r2SCAN gives a neutral Ta vacancy in BaTa2O6 (P4/mmm) (36-atom cell) a theoretical maximum gap around the Fermi energy of 1.935 eV and a theoretical occupied-unoccupied gap of 0.000 eV. As measured, undoped BaTa2O6 (orthorhombic) has a band gap of 4.1 eV.

B3LYP gives a germanium substitutional on boron in Sr3B2O6 (R-3c) (1 of 8 replaced) a theoretical maximum gap around the Fermi energy of 2.470 eV, a theoretical occupied-unoccupied gap of 2.265 eV, a M_tot per cell of 1 μ_B and a maximum site-projected spin moment of 0.120 μ_B.

HSE06 gives a neutral tellurium-on-lead antisite defect (site 2 of 4) in Pb2SnS2Te (P3m1) (36-atom supercell) a theoretical maximum gap around the Fermi energy of 0.641 eV and a theoretical occupied-unoccupied gap of 0.641 eV.

r2SCAN+rVV10 gives a silver substitutional on vanadium in tetragonal scheelite bismuth vanadate (1 of 4 replaced) a theoretical maximum gap around the Fermi energy of 1.216 eV and a theoretical occupied-unoccupied gap of 0.000 eV.

HSE06 predicts that a neutral fluorine interstitial in rhombohedral UCaO4 (24-atom supercell) has a theoretical maximum gap around the Fermi energy of 2.759 eV, a theoretical occupied-unoccupied gap of 0.495 eV, a M_tot per cell of 1 μ_B and a maximum site-projected spin moment of 0.571 μ_B.

r2SCAN predicts that Bi substituting for Se in CdZn2SSe2 (I-4m2) (1 in 10) has a theoretical maximum gap around the Fermi energy of 0.435 eV and a theoretical occupied-unoccupied gap of 0.435 eV.

r2SCANh gives double perovskite strontium aluminum tantalate (Fm-3m) a theoretical maximum gap around the Fermi energy of 5.032 eV and a theoretical occupied-unoccupied gap of 5.032 eV.

HSE06 predicts that a mercury substitutional on copper in CuBS2 (I-42d) (1 of 8 replaced) has a theoretical maximum gap around the Fermi energy of 2.240 eV and a theoretical occupied-unoccupied gap of 0.000 eV. As measured, undoped CuBS2 (I-42d) has a band gap of 3.61 eV (powder, UV-Vis diffuse reflectance).

PBEsol gives W3MoS2Se6 (P-6m2) a theoretical maximum gap around the Fermi energy of 0.700 eV and a theoretical occupied-unoccupied gap of 0.700 eV.

HSEsol predicts that Mg3Zn3S4Te2 (P3m1) has a theoretical maximum gap around the Fermi energy of 0.989 eV and a theoretical occupied-unoccupied gap of 0.989 eV.

PBEsol predicts that a neutral vacant rubidium site (site 3 of 3) in FrRb3Te2 (P-4m2) (24-atom supercell) has a theoretical maximum gap around the Fermi energy of 1.624 eV and a theoretical occupied-unoccupied gap of 0.000 eV.

HSE06 gives Li substituting for Zn (site 2 of 2) in HgZnTe2 (P2) (1 in 6) a theoretical maximum gap around the Fermi energy of 1.096 eV and a theoretical occupied-unoccupied gap of 0.000 eV.

HSE06 gives a neutral hydrogen interstitial in CsRbAuP (P21/m) (32-atom supercell) a theoretical maximum gap around the Fermi energy of 1.179 eV and a theoretical occupied-unoccupied gap of 0.000 eV.

HSE06 predicts that Ca4TiN4 (P-1) has a theoretical maximum gap around the Fermi energy of 2.484 eV and a theoretical occupied-unoccupied gap of 2.484 eV.

DD-r2SCANH gives a neutral Sn-on-Ge antisite (next to 2 Si and 2 Sn) in Sn2GeSi2 (P1) (30-atom cell) a theoretical maximum gap around the Fermi energy of 0.804 eV and a theoretical occupied-unoccupied gap of 0.804 eV.

HSE06 gives trirutile Ta2VO6 (remark: not the ground state) a theoretical maximum gap around the Fermi energy of 1.484 eV, a theoretical occupied-unoccupied gap of 1.484 eV and a maximum site-projected spin moment of 2.342 μ_B.